First-principles data

Within r²SCAN, Ni-site Co in SrLaNiO4 (I4mm) (site fraction 1/5) is found to have a lattice constant a of 3.821 Å, a unit-cell parameter c of 12.34 Å, an avg. dopant–NN distance (6 neighbors) of 1.930 Å and a per-atom volume change ΔV/V0 of -0.315 %.
RbBS3 (P21/c) was studied in HSE06, where its lattice constant a equals 7.218 Å, its unit-cell parameter b equals 12.02 Å, its unit-cell parameter c equals 5.845 Å, its density ρ equals 2.605 g/cm³, its average nearest-neighbor distance equals 2.217 Å and its lattice angle β of the conventional cell equals 104.5 degrees. In the lab, it shows a = 7.082, b = 11.863, c = 5.794 Å (X-ray diffraction, on the paper's own axes).
Within r²SCAN, Ni substituting for Cu (site 2 of 2) in Cu3Sn (I4/mmm) (1 in 24) is found to have a lattice constant a of 3.865 Å, a unit-cell parameter c of 7.455 Å, an avg. dopant–NN distance (12 neighbors) of 2.689 Å and a per-atom volume change ΔV/V0 of -0.723 %.
Mg-site In (14-fold site) in Mg4Rh2AuCu (R-3m) (site fraction 1/16) was studied in r²SCAN, where its lattice constant a equals 4.433 Å, its unit-cell parameter c equals 21.78 Å, its avg. dopant–NN distance (14 neighbors) equals 2.904 Å and its per-atom volume change ΔV/V0 equals 0.766 %.
In-site Pb in YTl2InBr6 (R3) (site fraction 1/4) was studied in r²SCAN, where its lattice constant a equals 8.234 Å, its unit-cell parameter c equals 18.98 Å, its avg. dopant–NN distance (6 neighbors) equals 3.372 Å and its per-atom volume change ΔV/V0 equals -3.680 %.
Within r²SCAN, GeSiC (P-3m1) is found to have a lattice constant a of 3.420 Å and a unit-cell parameter c of 8.752 Å.
Sc4TiN5 (I4/mmm) was studied in r²SCAN, where its lattice constant a equals 3.143 Å, its unit-cell parameter c equals 22.16 Å, its density ρ equals 4.517 g/cm³, its average nearest-neighbor distance equals 2.172 Å and its shortest interatomic distance d_min equals 2.111 Å.
Sb-site Sn in Ti4C2SbP (P-6m2) (site fraction 1/4) was studied in r²SCAN, where its lattice constant a equals 3.198 Å, its unit-cell parameter c equals 12.39 Å, its avg. dopant–NN distance (12 neighbors) equals 3.055 Å and its per-atom volume change ΔV/V0 equals -0.019 %.
Au substituting for Hg (4-fold site) in Cs5Hg19 (I4/m) (1 in 19) was studied in r²SCAN, where its lattice constant a equals 11.97 Å, its unit-cell parameter c equals 11.06 Å, its avg. dopant–NN distance (4 neighbors) equals 2.908 Å and its per-atom volume change ΔV/V0 equals -1.352 %.
Within r2SCAN+rVV10, S-site P (next to 1 Nb and 2 Ta) in TaNb2WS8 (Pmm2) (site fraction 1/16) is found to have a lattice constant a of 3.304 Å, a unit-cell parameter b of 12.28 Å, a unit-cell parameter c of 5.721 Å, an avg. dopant–NN distance (3 neighbors) of 2.447 Å and a per-atom volume change ΔV/V0 of 0.060 %.
Within r²SCAN, Co-site Fe in SrCo2Ga3 (Cmcm) (site fraction 1/8) (remark: doubtful: the cells may be in different spin or electronic states, so their differences needn't come from the stated change) is found to have a lattice constant a of 10.24 Å, a unit-cell parameter b of 8.147 Å, a unit-cell parameter c of 4.986 Å, an avg. dopant–NN distance (8 neighbors) of 2.507 Å and a per-atom volume change ΔV/V0 of 3.282 %.
Within r²SCAN, FeCoZn (I4mm) is found to have a lattice constant a of 2.946 Å, a unit-cell parameter c of 8.362 Å, a density ρ of 8.246 g/cm³, an average nearest-neighbor distance of 2.452 Å and a shortest interatomic distance d_min of 2.408 Å.
Within r²SCAN, Zr3AlN (Cmcm) is found to have a lattice constant a of 3.372 Å, a unit-cell parameter b of 11.55 Å, a unit-cell parameter c of 8.987 Å, a density ρ of 5.973 g/cm³, an average nearest-neighbor distance of 2.395 Å and a shortest interatomic distance d_min of 2.264 Å. Measurements on it find a = 3.369, b = 11.498, c = 8.982 Å (single crystal, single-crystal X-ray diffraction, on the paper's own axes).
P-site Te (site 2 of 3) in La2Pd3AuP4 (C222) (site fraction 1/12) was studied in r²SCAN, where its lattice constant a equals 6.288 Å, its unit-cell parameter b equals 6.266 Å, its unit-cell parameter c equals 9.617 Å, its avg. dopant–NN distance (4 neighbors) equals 2.630 Å and its per-atom volume change ΔV/V0 equals 2.735 %.
Nb-site Ga in zeta-niobium(V) oxide (site fraction 1/8) was studied in HSE06, where its lattice constant a equals 12.71 Å, its unit-cell parameter b equals 4.905 Å, its unit-cell parameter c equals 5.573 Å, its avg. dopant–NN distance (6 neighbors) equals 1.979 Å and its per-atom volume change ΔV/V0 equals 0.206 %.
Ni substituting for Cu in UCuAs2 (P4/nmm) (1 in 8) was studied in PBEsol, where its lattice constant a equals 3.902 Å, its unit-cell parameter c equals 9.295 Å, its avg. dopant–NN distance (8 neighbors) equals 2.609 Å and its per-atom volume change ΔV/V0 equals -0.572 %.
As-site Sb in Ga3AlP2As2 (Amm2) (site fraction 1/8) was studied in r²SCAN, where its lattice constant a equals 3.957 Å, its unit-cell parameter b equals 7.906 Å, its unit-cell parameter c equals 11.18 Å, its avg. dopant–NN distance (4 neighbors) equals 2.574 Å and its per-atom volume change ΔV/V0 equals 1.596 %.
Within PBEsol, H4MnO2Br2 (C2/m) (remark: not the ground state) is found to have a lattice constant a of 7.852 Å, a unit-cell parameter b of 8.760 Å and a unit-cell parameter c of 3.859 Å.
Co-site Pt in CoAl11 (P-3m1) (site fraction 1/4) was studied in PBEsol, where its lattice constant a equals 2.829 Å, its unit-cell parameter c equals 27.06 Å, its avg. dopant–NN distance (6 neighbors) equals 2.519 Å and its per-atom volume change ΔV/V0 equals 0.886 %.
Within r²SCAN, Mg2LaPt2 (P4/mmm) is found to have a lattice constant a of 4.254 Å and a unit-cell parameter c of 5.869 Å.
Within r²SCAN, Ag substituting for Nb in rock-salt NbC (Fm-3m) (1 in 16) is found to have a lattice constant a of 4.495 Å, an avg. dopant–NN distance (6 neighbors) of 2.331 Å and a per-atom volume change ΔV/V0 of 0.954 %.
AgCu6 (R-3) was studied in r²SCAN, where its lattice constant a equals 6.850 Å and its unit-cell parameter c equals 6.363 Å.
N-site C (site 1 of 3) in YScN2 (C2) (site fraction 1/24) was studied in r²SCAN, where its lattice constant a equals 5.785 Å, its unit-cell parameter b equals 10.00 Å, its unit-cell parameter c equals 5.777 Å, its avg. dopant–NN distance (6 neighbors) equals 2.381 Å and its per-atom volume change ΔV/V0 equals 0.464 %.
Ba2InO3Br (P4/nmm) was studied in HSE06, where its lattice constant a equals 4.249 Å and its unit-cell parameter c equals 15.77 Å.
Within r²SCAN, Al-site Pb (site 3 of 5) in Ga2Al5Sb7 (R3m) (6.67% Pb doping) is found to have a lattice constant a of 4.385 Å, a unit-cell parameter c of 75.15 Å, an avg. dopant–NN distance (4 neighbors) of 2.947 Å and a per-atom volume change ΔV/V0 of 1.700 %.
Within r²SCAN, In-site Ga (site 3 of 3) in In6AlP7 (C2) (site fraction 1/12) is found to have a lattice constant a of 12.99 Å, a unit-cell parameter b of 5.808 Å, a unit-cell parameter c of 9.178 Å, an avg. dopant–NN distance (4 neighbors) of 2.395 Å and a per-atom volume change ΔV/V0 of -1.673 %.
Within r²SCAN, Mg2Pt5Au (Pbam) is found to have a lattice constant a of 5.591 Å, a unit-cell parameter b of 11.18 Å and a unit-cell parameter c of 3.960 Å.
Within r2SCAN+D3(BJ), Hf2TiS2Se4 (P-1) is found to have a lattice constant a of 3.647 Å, a unit-cell parameter b of 6.050 Å, a unit-cell parameter c of 9.651 Å, a density ρ of 6.233 g/cm³, an average nearest-neighbor distance of 2.553 Å and an average distance from Hf to its 6 nearest neighbors of 2.594 Å.
SrMg2Au (Cmcm) was studied in r²SCAN, where its lattice constant a equals 4.421 Å, its unit-cell parameter b equals 11.34 Å and its unit-cell parameter c equals 8.375 Å.
Within r²SCAN, Al-site Sb in Mn2CoAl (F-43m) (12.5% Sb doping) is found to have a lattice constant a of 5.954 Å, an avg. dopant–NN distance (8 neighbors) of 2.636 Å and a per-atom volume change ΔV/V0 of 2.405 %.
Cd2HgS3 (P63mc) was studied in r²SCAN, where its lattice constant a equals 4.176 Å and its unit-cell parameter c equals 20.36 Å.
Within r²SCAN, Se substituting for Si in orthorhombic ZnSiN2 (Pna21) (1 in 8) is found to have a lattice constant a of 5.384 Å, a unit-cell parameter b of 6.248 Å, a unit-cell parameter c of 5.039 Å, an avg. dopant–NN distance (4 neighbors) of 2.003 Å and a per-atom volume change ΔV/V0 of 3.089 %.